First-principles data

PBE+U gives NaFeAs3O9 (space group P-6c2, #188) a mean atomic volume of 15.3 Å^3/atom. rigid-ion Morse (force field) gives CaSiO3 (space group R-3c) (remark: doubtful) a mean atomic volume of 9.7 Å^3/atom. In the lab, CaSiO3 (P-1) shows a volume of 13.36 Å³/atom (diffraction). DFT (PBE) predicts that TaWMo2Si8 (space group Cmm2) (at 6 GPa) has a mean atomic volume of 13.5 Å^3/atom. SevenNet-l3i5 (machine-learned potential) predicts that CoNiAl2 (space group P4/mmm, #123) has a mean atomic volume of 11.9 Å^3/atom. DFT-LDA gives RuPtPd4Si6 (space group I-42m) a mean atomic volume of 15.4 Å^3/atom. MACE-MPA-0 (machine-learned potential) gives Y2AlBN4 (space group Cm, #8) (external pressure of 10 GPa) a mean atomic volume of 12.3 Å^3/atom. PET-OMat-S (machine-learned potential) predicts that Rb3TiF6 (space group I4/mmm) has a mean atomic volume of 21.2 Å^3/atom. PET-OMat-S (machine-learned potential) predicts that Ti4AlGeC2 (space group P-6m2, #187) has a mean atomic volume of 13.7 Å^3/atom. DFT (PBE) gives W3O8 (space group Cmmm, #65) (biaxially strained by -1.5% in the (001) plane) a mean atomic volume of 11.3 Å^3/atom. MACE-MPA-0 (machine-learned potential) gives HgTe (space group P63/mmc) a mean atomic volume of 29.8 Å^3/atom. Measurements on HgTe (F-43m) find a volume of 34.01 Å³/atom (diffraction). AM05 predicts that YAu2Cd (space group Fm-3m) has a mean atomic volume of 19.9 Å^3/atom. DFT (PBE) predicts that AgAl3 (space group Cmmm, #65) has a mean atomic volume of 16.8 Å^3/atom. MACE-MPA-0 (machine-learned potential) predicts that ordered Na0.5Li0.5NbO3 (space group R3, #146) (biaxially strained by -0.75% in the (11-20) plane) has a mean atomic volume of 11.9 Å^3/atom. rSCAN predicts that LaAlH6 (space group R-3m) has a mean atomic volume of 9.6 Å^3/atom. DFT (PBEsol) gives Pb2GeS3 (space group P-3m1, #164) (biaxially strained by +1.2% in the (0001) plane) a mean atomic volume of 23.6 Å^3/atom. r2SCAN meta-GGA gives Zr2TiGeO8 (space group Cm) a mean atomic volume of 13.2 Å^3/atom. Stillinger-Weber (force field) predicts that HgZn5S6 (space group Pm, #6) has a mean atomic volume of 20.7 Å^3/atom. optB88-vdW gives RuIrGeSi (space group P4mm, #99) (biaxially strained by +1% in the (001) plane) a mean atomic volume of 14.3 Å^3/atom. PBE+D3(BJ) gives Nb2O3Se (space group P3m1, #156) a mean atomic volume of 14.2 Å^3/atom. DFT-LDA gives GeBiSbTe4 (space group R3m) a mean atomic volume of 29.6 Å^3/atom. DFT (PBEsol) predicts that ordered Ta0.5Nb0.5VSi2 (space group Pmmm, #47) (external pressure of 2.5 GPa) has a mean atomic volume of 14.0 Å^3/atom. DFT (PBEsol) gives AgCu3O2 (space group Cmce, #64) (-1% uniaxial deformation along [100]) a mean atomic volume of 13.8 Å^3/atom. PET-MAD-S 1.6 (machine-learned potential) gives Y6ScAlN8 (space group P2/m) (+0.5% uniaxial strain along [100]) a mean atomic volume of 13.6 Å^3/atom. DFT (PBE) predicts that ordered In0.8Ga0.2As0.4Sb0.6 (space group R3m, #160) (biaxially strained by +3% in the (001) plane) has a mean atomic volume of 34.0 Å^3/atom. PET-OMat-S (machine-learned potential) gives ZnPtF6 (space group R-3, #148) (+1% uniaxial deformation along [11-20]) a mean atomic volume of 13.3 Å^3/atom. Experimentally, unstrained ZnPtF6 (R-3) has a volume of 12.37 Å³/atom (diffraction). DFT (PBEsol) gives Ba2LaTaO6 (space group Fm-3m, #225) a mean atomic volume of 16.2 Å^3/atom. PET-OMAD-S (machine-learned potential) gives L12 Pt3Sn (space group Pm-3m) a mean atomic volume of 16.0 Å^3/atom. As measured, it has a volume of 16.00 Å³/atom (diffraction). LAK predicts that PbSi3CGe3 (space group Pmm2) has a mean atomic volume of 20.7 Å^3/atom. WC predicts that Zn3S2Te (space group I-4m2, #119) has a mean atomic volume of 22.4 Å^3/atom. DFT (PBE) gives TiNbGe2Si2 (space group C2, #5) (biaxially strained by -0.8% in the (100) plane) a mean atomic volume of 15.2 Å^3/atom. SevenNet-l3i5 (machine-learned potential) gives ordered Sn0.5Si1.5GeC (space group Cm, #8) (+1% uniaxial deformation along [001]) (remark: doubtful: it relaxed to a cell whose proportions differ from the given one's by over 8%) a mean atomic volume of 17.0 Å^3/atom. PET-MAD-S 1.6+D3(BJ) (machine-learned potential) gives Ga2AlSb3 (space group Cm) (Cm order) a mean atomic volume of 28.6 Å^3/atom.